Calculated properties

With r2SCAN+D4, we obtain for CaIn2O4 (Cmcm) (remark: doubtful) an orientationally averaged effective hole mass (harmonic average) of 1.304 m0.
With r2SCAN+D3(BJ), we obtain for In₂SSe₂ (C2/m, No. 12) a mean atomic volume of 25 Å³ per atom.
With DFT-LDA, we obtain for Na₂CaGeCl₆ (R3, No. 146) (under 0.5 GPa) a mean atomic volume of 23 Å³ per atom.
With HSE, we obtain for InAl₂N₃ (I4̄m2, No. 119) a calculated band gap Eg of 2.9 eV.
With GGA-PBEsol, we obtain for La₂AsTe (P4/mmm, No. 123) (at the lattice parameters of La₂AsSe) a min. optical phonon freq. at Γ (imag. as negative) of 62.58 cm⁻¹.
With GGA-PBEsol, we obtain for AlB₂P₃ (P3m1, No. 156) a DOS near EF (about ±0.4 eV) of 0.114 states/eV per atom.
Calculations on BeZnGe2As4 (I-4) (+1% uniaxial strain along [110]) with HSE yield a min. optical phonon freq. at Γ (imag. as negative) of 90.87 cm⁻¹.
Calculations on Mg₄ZnS₂Se₃ (Imm2, No. 44) (+1.5% equibiaxial strain in (001), other strain components zero) with r²SCAN yield a strain energy of 3.965 meV atom⁻¹ and an average of the two in-plane principal stresses (tension taken as positive) of 1.705 GPa.
Calculations on GaAl2As2Sb (I-4m2) (at 1.5 GPa) with RS-DDH yield a calculated band gap Eg of 1.6 eV.
With WC, we obtain for HgYOSe (C2) (on the lattice of HgBiOSe) a calculated minimum direct band gap of 1.471 eV.
With MACE-MPA-0 (machine-learned potential), we obtain for Cu₂CdGeSeTe₃ (Cm, No. 8) a min. optical phonon freq. at Γ (imag. as negative) of 45.54 cm⁻¹.
Calculations on Ti₂Si₅C₇ (R3m, No. 160) with GFN1-xTB (tight binding) yield a mean atomic volume of 11 Å³ per atom.
With DFT-LDA, we obtain for Ti₆PtGa (Pm3̄, No. 200) a calculated band gap Eg of 0.0 eV.
Calculations on Ga₂SnSiSe₂ (R3m, No. 160) with rVV10 yield a ρ of 4.561 g/cm^3, a mean NN distance of 2.520 Å, a unit-cell parameter a of 4.059 Å, a unit cell dimension c of 34.00 Å and an average of the 4 shortest interatomic distances from the Si site of 2.512 Å.
Calculations on YCuSnSe2S (Cc) (+2.4% biaxial strain in the (100) plane) with evGW@r2SCAN yield a calculated minimum direct band gap of 2.137 eV.
Calculations on Hf₃TiIr₄ (Imm2, No. 44) (biaxial ε∥ = -0.5%, (100) plane) with GGA-PBEsol yield a calculated band gap Eg of 0.0 eV.
With GGA-PBEsol, we obtain for Fe₃Si (triiron silicide) (Fm3̄m, No. 225) (under uniaxial strain of -2.4% in the [110] direction) (remark: without LO-TO splitting) a maximum zone-center phonon frequency (no LO-TO splitting) of 372 cm⁻¹.
With HSE, we obtain for half-Heusler MgPtSb (biaxial ε∥ = -1%, (110) plane) a mean atomic volume of 20 Å³ per atom.
With GGA-PBEsol, we obtain for LaZr₂NbO₈ (I4̄, No. 82) a formation energy of -3.3 eV per atom.
Calculations on TiAlSi (Cmcm, No. 63) with r²SCAN yield an e-ph coupling constant of 0.272 and an electronic mean free path ℓ at 300 K of 11.79 nm.
With DFT-LDA, we obtain for Be₂Mg₂STe₃ (P4̄m2, No. 115) (remark: without LO-TO splitting) a maximum zone-center phonon frequency (no LO-TO splitting) of 490 cm⁻¹.
Calculations on NaBiHf₂O₆ (Imm2, No. 44) (under uniaxial strain of +1% in the [001] direction) with HSE yield a calculated minimum direct band gap of 4.684 eV, a strain energy of 0.613 meV atom⁻¹ and an axial stress under uniaxial loading (tensile positive) of 1.555 GPa.
With HSE, we obtain for hexagonal diamond Si (P63/mmc) (+3% biaxial strain in the (10-10) plane, other dimensions held) a calculated minimum direct band gap of 1.546 eV. Experimentally, unstrained Si (Fd-3m) has a smallest direct gap of 3.3 eV (298 K).
Calculations on SrO2 (Immm) (at 5 GPa) with PET-MAD-S 1.6 (machine-learned potential) yield a mean atomic volume of 14 Å³ per atom. Experimentally, SrO2 (I4/mmm) at ambient pressure has a volume of 13.76 Å³/atom (diffraction).